| compound | space group | system | functional | remark | calculated E$_{gap}$ [eV] | observed |
|---|---|---|---|---|---|---|
| ZrMo$_{2}$Se$_{6}$ (zirconium molybdenum selenide) | P$\bar{3}$1c, No. 163 | - | HSE06 | - | 0.0 | - |
| ordered PbS$_{0.25}$Te$_{0.75}$ | P$\bar{1}$, No. 2 | - | r2SCAN | - | 1.0 | - |
| Br2 Cl4 Cs2 Ir1 | I4/mmm, No. 139 | (100) surface, 3.7 Å film | HSE12 | doubtful: the cells may be in different spin or electronic states, so their differences needn't come from the stated change | 2.0 | - |
| Zr2TiRuN4 | P21/m | (010) surface, 6.4 Å film | PBEsol | - | 0.0 | - |
| Hf2RuPdBi2 | I-42d | (010) surface, 9.0 Å film | PBEsol | - | 0.0 | - |
| Cu2 S3 Se1 V1 | Cm, No. 8 | - | r2SCAN+D3(BJ) | - | 0.0 | - |
| Ca$_{2}$In$_{2}$S$_{5}$ (calcium indium sulfide) | P$\bar{3}$m1, No. 164 | free-standing 2D crystal, 1 layer | HSE06+D3 | - | 1.9 | - |
| Tm | - | (001) surface slab, about 8 Å thick | PBEsol | doubtful | 0.0 | - |
| ordered SnS$_{1.2}$Se$_{0.8}$ | C2/m, No. 12 | free-standing 2D crystal, 2 layers | HISS | - | 2.0 | bulk SnS1.2Se0.8 (alloy, P-3m1): band gap 1.71 eV (300 K, piezoreflectance) |
| NiSi$_{2}$ (nickel silicide) | - | (311) surface slab, about 15 Å thick | BEEF-vdW | - | 0.0 | - |
| NiAl$_{5}$ intermetallic | P$\bar{3}$m1, No. 164 | (10$\bar{1}$0) surface, 7.3 Å film | MS0 | - | 0.0 | - |
| Ba1 Br1 P1 Sr1 | R3m, No. 160 | (11$\bar{2}$0) surface, 9.0 Å film | HSE06 | - | 1.8 | - |
| HPbOI | Pnma | (010) surface, 8.3 Å film | vdW-DF-C09 | - | 2.9 | - |
| La3Co3Sb | P63/m | (0001) surface, 10.6 Å film | HSE06 | - | 0.0 | - |
| Pb$_{4}$SnS$_{5}$ (lead tin sulfide) | I4/m, No. 87 | (100) surface, 4.6 Å film | HSE06 | - | 0.8 | bulk Pb0.8Sn0.2S (alloy, Pnma): band gap 1.22 eV (295 K, diffuse reflectance) |
| InAl2P2As | P63mc | (10-10) surface, 6.9 Å film | HISS | - | 1.9 | - |